Computed values

GGA-PBEsol run on TaTiCo₆ (P4/nmm), m/n superlattice, m = 2, n = 2 finished: cell volume per atom = 11.5 Å³ per atom
PET-OMat-S (machine-learned potential) run on Ta₂WTi (P4/mmm) finished: E_f = 0.00 eV per atom
vdW-DF3-opt2 run on Sc2AsSb (R-3m) (remark: doubtful: it includes the strain energy of another functional's geometry) finished: E_f = -1.20 eV per atom
GGA-PBEsol run on TaPt2Ni (I4/mmm) finished: cell volume per atom = 14.3 Å³ per atom
AM05 run on Mn₂FeGa (P4/mmm) finished: net spin moment = 1.43 μ_B/atom; vs experimental value: Mn2FeGa (tetragonal Heusler (D0_22-type), I4/mmm): saturation moment per atom 0.1775 μB (5 K, magnetometry)
PBEsol+D3 run on AgCuAuInBi₂ (Pmm2), m/n superlattice, m = 1, n = 1 finished: calculated electronic band gap = 0.00 eV
SevenNet-0 (machine-learned potential) run on Co4Pt2Al3Ga3 (Pmmm), 2 + 2 superlattice (remark: doubtful: it relaxed to a cell whose proportions differ from the given one's by over 8%) finished: cell volume per atom = 12.9 Å³ per atom
HSEsol run on CrMoP₂ (P-6m2), m/n superlattice, m = 4, n = 4 finished: cell volume per atom = 12.7 Å³ per atom
optB86b-vdW run on CaNiPdGeSi (P4/nmm), m/n superlattice, m = 1, n = 1 (remark: doubtful: it includes the strain energy of another functional's geometry) finished: E_f = -0.68 eV per atom
r²SCAN run on quaternary Heusler MnFeCoGa, m/n superlattice, m = 1, n = 1 finished: crystal density = 8.255 g/cm³, average nearest-neighbour interatomic distance = 2.501 Å, unit cell dimension a = 5.775 Å, mean interatomic distance between manganese and its 8 nearest neighbouring atoms = 2.501 Å, mean interatomic distance between iron and its 8 nearest neighbouring atoms = 2.501 Å; vs experimental value: MnFeCoGa (F-43m): a = 5.81 Å (powder XRD)
SevenNet-0 (machine-learned potential) run on Sc₃SiS₂ (Immm) finished: arithmetic mean of the Voigt and Reuss shear moduli = 33.89 GPa, Young's modulus (Voigt–Reuss–Hill average) = 89.47 GPa, maximum zone-centre phonon frequency ω_max of the modelled cell = 354.1 cm-1, polycrystalline Poisson's ratio ν (Hill average) = 0.320, longitudinal wave velocity of the polycrystalline aggregate = 6.195 km s⁻¹, polycrystalline transverse sound velocity = 3.187 km s⁻¹
r²SCAN run on ordered TiSi₀.₅Ge₀.₅ (P2₁/c), m/n superlattice, m = 2, n = 2 finished: calculated electronic band gap = 0.00 eV
r2SCAN+D3(BJ) run on TiSnSe₂S₂ (P2/m), m/n superlattice, m = 2, n = 2 finished: crystal density = 4.712 g/cm³, average nearest-neighbour interatomic distance = 2.534 Å, unit cell dimension a = 6.401 Å, b = 3.573 Å, length of lattice vector c = 11.98 Å, conventional unit cell angle β = 90.34 degrees
r²SCAN run on MoGeO₂ (R-3m) finished: calculated electronic band gap = 0.00 eV
r²SCAN run on Hf₃Zr₃GeBi₂ (P-6), m/n superlattice, m = 1, n = 1 finished: DOS near E_F (about ±0.4 eV) = 0.704 states/eV per atom
SevenNet-0 (machine-learned potential) run on ZrCrV₄C₂ (C2/m), m/n superlattice, m = 2, n = 2 finished: E_f = -0.32 eV per atom
optB86b-vdW run on SrCuP (P-6m2) finished: DOS near E_F (about ±0.4 eV) = 0.244 states/eV per atom
HSE06 run on ScCo₂Ga₂ (I4/mmm) (remark: doubtful: it includes the strain energy of another functional's geometry) finished: E_f = -0.12 eV per atom
SOGGA11 run on HoOH (F-43m) (remark: doubtful: the cell isn't fully relaxed) finished: cell volume per atom = 12.3 Å³ per atom
PET-MAD-S 1.6 (machine-learned potential) run on AgAuGa2S4 (P2221), 2 + 2 superlattice finished: E_f = -0.56 eV per atom
vdW-DF-cx run on IrPtSi₂ (Pmc2₁), m/n superlattice, m = 1, n = 1 finished: DOS near E_F (about ±0.4 eV) = 0.166 states/eV per atom
SCAN run on TaCo₄Cu (F-43m) finished: DOS near E_F (about ±0.4 eV) = 0.915 states/eV per atom, spin polarization ratio near the Fermi energy = -48.88 %, highest spin moment of any atom = 1.632 Bohr magnetons
r²SCAN run on HfPd3 (Pm-3m) finished: calculated electronic band gap = 0.00 eV
HSE06 run on B2 PdAl finished: calculated electronic band gap = 0.00 eV
MS-PBEl run on RuC (P-6m2) finished: DOS near E_F (about ±0.4 eV) = 0.595 states/eV per atom
HSE06 run on wolframite-type GaNbO₄ finished: E_f = -2.47 eV per atom
GGA-PBEsol run on Sc₂AuCd (P4/mmm) finished: cell volume per atom = 20.0 Å³ per atom
GGA-PBEsol run on YScN₂ (P4/mmm), m/n superlattice, m = 3, n = 3 finished: K_0 = 184 GPa
GGA-PBEsol run on Ca6Mg2CN (P4/mmm), 2 + 2 superlattice finished: E_f = -0.16 eV per atom
r²SCAN run on ordered Si₀.₅Sn₀.₂₅Ge₀.₂₅ (P-4m2), m/n superlattice, m = 1, n = 1 finished: K_0 = 73 GPa
HSE06 run on M'-YTaO₄ (P2/c) finished: E_f = -3.45 eV per atom; vs experimental value: formation enthalpy -2067 kJ/mol (M' monoclinic, powder, 298 K, oxide melt solution calorimetry with literature oxide enthalpies)
r²SCAN run on Fe₃Pd₂Pt₂Ni (I4mm), m/n superlattice, m = 1, n = 1 finished: DOS near E_F (about ±0.4 eV) = 0.624 states/eV per atom, spin polarization ratio near the Fermi energy = -56.22 %, highest spin moment of any atom = 3.463 Bohr magnetons, orbital magnetic moment of the most magnetic element = 0.059 Bohr magnetons